K2PbBe2F8 (R-3m): theory against experiment

Volume
- calculated, r2SCAN meta-GGA: 13.26 Å³/atom
- calculated, DFT (PBE): 14.19 Å³/atom
- calculated, r²SCAN+rVV10: 12.97 Å³/atom
- measured: 13.55 Å³/atom (diffraction)

Density
- calculated, DFT (PBE): 4.1 g/cm³
- calculated, r2SCAN meta-GGA: 4.39 g/cm³
- calculated, r²SCAN+rVV10: 4.48 g/cm³
- measured: 4.29 g/cm³ (palmierite type, X-ray diffraction)